Calculated properties

CsLiGeF$_{6}$ (P312, No. 149) / HSE06 / V/N 17.1 Å3/atom
K$_{2}$MnBr$_{4}$ (I4/mmm, No. 139) / HSE06 (remark: not the ground state) / V/N 33.8 Å3/atom
Sc3Ag3VTe8 (R-3m) / PET-OMat-S (machine-learned potential) / V/N 28.0 Å3/atom
Mg4NiRhCo2Sb4 (I222) / PBEsol / V/N 18.2 Å3/atom
MnCr$_{2}$O$_{8}$ (P$\bar{3}$, No. 147), spin-parallel state / LDA / V/N 12.3 Å3/atom
Ge2Bi2S5 (P3m1), P3m1 order with 21% unlike pairs / rev-vdW-DF2 / V/N 22.9 Å3/atom
Nb$_{2}$GeSe$_{2}$ (R$\bar{3}$m, No. 166) / r2SCAN+D3(BJ) / V/N 20.6 Å3/atom
SrTe$_{3}$ (P$\bar{4}$2$_{1}$m, No. 113), at 0.5 GPa / HSE06 / V/N 32.6 Å3/atom
ε-Ti2N (P42/mnm) / r2SCAN / V/N 12.3 Å3/atom [experiment: volume 12.37 Å³/atom (diffraction)]
Ce$_{2}$Pt$_{4}$ZnSn$_{3}$ (P$\bar{4}$m2, No. 115) / PBEsol / V/N 20.9 Å3/atom
Ca$_{2}$Cu$_{2}$ZnO$_{2}$S$_{2}$ (I4/mmm, No. 139), (100) biaxial strain, ε = -1.5% / SevenNet-l3i5+D3(BJ) (machine-learned potential) / V/N 13.9 Å3/atom
Pd$_{5}$In (C2/m, No. 12) / PET-OMat-S (machine-learned potential) / V/N 16.0 Å3/atom
ScNi$_{2}$Cd (Fm$\bar{3}$m, No. 225) / SevenNet-l3i5 (machine-learned potential) / V/N 15.4 Å3/atom
Rb3CoH6 (Fm-3m) / N12 / V/N 15.3 Å3/atom
IrSn (Pm-3m) / PET-OMAD-S (machine-learned potential) / V/N 17.1 Å3/atom [experiment: IrSn (P63/mmc): volume 19.05 Å³/atom (diffraction)]
Hf$_{4}$SnS$_{3}$Se$_{7}$ (P3m1, No. 156), uniaxial strain ∥ [1$\bar{1}$00]: +1.6% / rev-vdW-DF2 / V/N 24.5 Å3/atom
C$_{8}$H$_{6}$N$_{2}$O$_{2}$S$_{4}$ (P$\bar{1}$, No. 2), at 1 GPa / rVV10 / V/N 11.5 Å3/atom [experiment: C8H6N2O2S4 (P-1) at ambient pressure: volume 12.81 Å³/atom (298 K, diffraction)]
Pt$_{5}$PbP (P4/mmm, No. 123), (110) biaxial strain, ε = +1.2% / SG4 / V/N 16.3 Å3/atom
cubic perovskite TlNiF$_{3}$ (Pm$\bar{3}$m, No. 221) / PET-OMat-S (machine-learned potential) / V/N 14.3 Å3/atom
CaMg$_{2}$Hf$_{9}$N$_{3}$ (P$\bar{3}$m1, No. 164) / PBEsol / V/N 17.8 Å3/atom
Fe3GaSn2 (P6/mmm) / WC (remark: not the ground state) / V/N 16.4 Å3/atom
SrZrSb$_{2}$ (R$\bar{3}$m, No. 166) / MACE-MPA-0 (machine-learned potential) / V/N 30.6 Å3/atom
Y$_{2}$RePt$_{3}$Si$_{4}$ (P$\bar{4}$m2, No. 115) / PBEsol / V/N 16.8 Å3/atom
Li$_{3}$AsSSe$_{3}$ (Cm, No. 8) / r2SCAN / V/N 22.9 Å3/atom